DFT results

Task: estimate the DFT-PBEsol result for Co$_3$Fe (I4/mmm).
Answer: lattice constant a 3.489 Å, lattice constant c 13.98 Å, density 9.085 g/cm³, mean distance to the nearest neighbour 2.459 Å and shortest distance between two atoms 2.458 Å

Task: estimate the DFT (r2SCAN) result for a lutetium substitutional on scandium (5-fold site) in Sc$_5$Te$_3$ (P$\bar{3}$1m) (1 in 30).
Answer: lattice constant a 8.519 Å, lattice constant c 5.792 Å, mean distance from the doped site to its 5 nearest neighbours 3.056 Å and change in volume per atom 0.292 %

Task: estimate the DFT (r2SCAN) result for a gallium substitutional on aluminum in Al$_2$Ru$_3$Nb (P4/mmm) (1 in 8).
Answer: lattice constant a 3.076 Å, lattice constant c 9.011 Å, mean distance from the doped site to its 14 nearest neighbours 2.807 Å and change in volume per atom 0.095 %

Task: estimate the DFT (r2SCAN) result for Ga substituting for Si (site 4 of 4) in WSi4C5 (R3m) (1 in 16).
Answer: lattice constant a 3.109 Å, lattice constant c 39.35 Å, mean distance from the doped site to its 4 nearest neighbours 2.012 Å and change in volume per atom 1.007 %

Q: What does r2SCAN+D3(BJ) give for a palladium substitutional on silicon in SiS$_2$ (P2$_1$/c) (1 in 12) (remark: doubtful: the cells may differ in a second way, such as a distortion that only some of them made, so their differences needn't come from the stated change)?
A: The lattice constant a is 6.260 Å, the lattice constant b is 7.699 Å, the lattice constant c is 5.817 Å, the mean distance from the doped site to its 4 nearest neighbours is 2.325 Å and the change in volume per atom is 0.116 %.

Q: What does DFT (r2SCAN) give for Zr substituting for Nb in NbPd2 (Immm) (1 in 9)?
A: The lattice constant a is 2.854 Å, the lattice constant b is 3.911 Å, the lattice constant c is 8.452 Å, the mean distance from the doped site to its 12 nearest neighbours is 2.839 Å and the change in volume per atom is 0.954 %.

Task: estimate the DFT-PBEsol result for a sulfur substitutional on chlorine in EuFCl (P4/nmm) (1 in 8).
Answer: lattice constant a 4.006 Å, lattice constant c 6.881 Å, mean distance from the doped site to its 13 nearest neighbours 3.194 Å and change in volume per atom -1.119 %

Q: What does DFT (r2SCAN) give for a nickel substitutional on tin in chalcopyrite SnCdP$_2$ (1 in 8)?
A: The lattice constant a is 5.904 Å, the lattice constant c is 11.34 Å, the mean distance from the doped site to its 4 nearest neighbours is 2.196 Å and the change in volume per atom is -3.203 %.

Q: What does DFT (r2SCAN) give for Ca2VO3 (C2/m)?
A: The lattice constant a is 5.649 Å, the lattice constant b is 3.295 Å and the lattice constant c is 7.862 Å.

Task: estimate the DFT (r2SCAN) result for a titanium substitutional on vanadium in sulvanite-type VCu$_3$Te$_4$ (1 in 4).
Answer: lattice constant a 5.919 Å, mean distance from the doped site to its 4 nearest neighbours 2.637 Å and change in volume per atom 0.728 %

Q: What does DFT (r2SCAN) give for Ga$_3$InP$_3$As (Cm)?
A: The lattice constant a is 7.940 Å, the lattice constant b is 15.87 Å and the lattice constant c is 5.622 Å.

Task: estimate the DFT (r2SCAN) result for Ga substituting for Ge in Na2TiGeO5 (P4/nmm) (1 in 4).
Answer: lattice constant a 6.669 Å, lattice constant c 5.153 Å, mean distance from the doped site to its 4 nearest neighbours 1.832 Å and change in volume per atom 1.077 %

Task: estimate the DFT (r2SCAN) result for monoclinic IrBaO$_3$ (C2/m).
Answer: lattice constant a 10.03 Å, lattice constant b 5.759 Å, lattice constant c 15.15 Å and β of the conventional cell 104.1 °
Experiment gives IrBaO3 (C2/m) a = 10.018, b = 5.752, c = 15.187 Å (single crystal, 295 K, single-crystal XRD, on the paper's own axes).

Task: estimate the hybrid DFT (HSE06) result for YLuO3 (R-3).
Answer: lattice constant a 5.706 Å, lattice constant c 14.99 Å, density 7.349 g/cm³, mean distance to the nearest neighbour 2.202 Å and shortest distance between two atoms 2.196 Å

Task: estimate the DFT (r2SCAN) result for a gold substitutional on palladium (site 2 of 2) in Sn$_2$Ag$_3$NiPd$_2$ (Pm) (1 in 8).
Answer: lattice constant a 4.995 Å, lattice constant b 4.616 Å, lattice constant c 5.829 Å, mean distance from the doped site to its 12 nearest neighbours 2.917 Å and change in volume per atom 0.839 %

Q: What does DFT (r2SCAN) give for InRh$_4$Sr$_2$As$_3$ (P$\bar{4}$m2)?
A: The lattice constant a is 4.265 Å and the lattice constant c is 10.60 Å.